Simulation summary

| Crystal | Symmetry | System | measured | Method | Result |
|---|---|---|---|---|---|
| Mg2Cu3O6 | C2/m, No. 12 | - | - | r2SCAN meta-GGA | ρ 4.77 g cm⁻³; crystal binding energy relative to isolated atoms 4.39 eV/atom |
| BiNi2LaAs | P4/nmm, No. 129 | - | - | r2SCAN meta-GGA | volume 19.6 A^3/atom |
| BaSi2 | I41/amd, No. 141 | without spin polarization | BaSi2 (P-3m1): volume = 25.20 Å³/atom (diffraction) | r2SCAN meta-GGA | volume 25.8 A^3/atom |
| HgPbCs2F6 | Fm-3m, No. 225 | - | - | r2SCAN meta-GGA | total magnetic moment per atom 0.00 Bohr magnetons per atom |
| Zr2NF2 | P-3m1, No. 164 | - | - | r2SCAN+rVV10 | volume 12.7 A^3/atom |
| LaBC5 | C2, No. 5 | - | - | r2SCAN meta-GGA | theoretical energy band gap 0.00 eV |
| Mn3Cu3AsP2 | P-62m | - | - | r2SCAN meta-GGA | ρ 6.43 g cm⁻³; decomposition energy ΔE_d (compound minus competing phases) 52 meV/atom; crystal binding energy relative to isolated atoms 3.74 eV/atom; N(E_F) 0.12 per eV per atom |
| CoLuGeSi | Cmcm, No. 63 | - | - | r2SCAN meta-GGA | formation enthalpy -0.66 eV/atom |
| CeAuSb2 | P4/nmm | - | - | r2SCAN meta-GGA | volume 25.6 A^3/atom |
| NaYBe2F8 | I-4m2 | - | - | HSE06 hybrid DFT | theoretical energy band gap 10.39 eV |
| Cr3WO8 | Cmmm | - | - | r2SCAN+U | ρ 6.36 g cm⁻³; decomposition energy ΔE_d (compound minus competing phases) 5 meV/atom; N(E_F) 0.06 per eV per atom |
| MnNaF4 | C2/m, No. 12 | compare: structure | - | DFT (PBEsol) | PBEsol band gap 1.46 eV |
| BaNi2O2 | I41/amd | - | - | r2SCAN meta-GGA | total magnetic moment per atom 0.40 Bohr magnetons per atom |
| Na3P | Fm-3m, No. 225 | - | Na3P (P63/mmc): volume = 23.32 Å³/atom (165 K, diffraction) | HSE06 hybrid DFT | volume 20.7 A^3/atom |
| Be2Ti5O12 | P2/m | - | - | r2SCAN+U | volume 10.0 A^3/atom |
| BiTeI | Pnma, No. 62 | - | BiTeI (P-3m1): band gap = 0.38 eV | r2SCAN+rVV10 | theoretical direct band gap 1.44 eV |